Formula; Space group; Case; Method; Result; experiment
rhombohedral Al2O3; #148; -; HSE06 hybrid DFT; calculated smallest direct gap 7.953 eV; Al2O3 (R-3c): band gap 8.8 eV
orthorhombic BaNiO2; #63; +3.6% shear strain between [001] and [010]; HSE06 hybrid DFT; "calculated smallest direct gap 2.829 eV; strain energy 1.599 meV atom⁻¹; shear stress 0.896 GPa"; -
monoclinic Ga2S3; Cc; -; DFT-LDA; calculated smallest direct gap 1.656 eV; band gap 2.8 eV
trigonal Mg3Hg2ZnSe6; #156; -; HSE06 hybrid DFT; calculated smallest direct gap 1.038 eV; -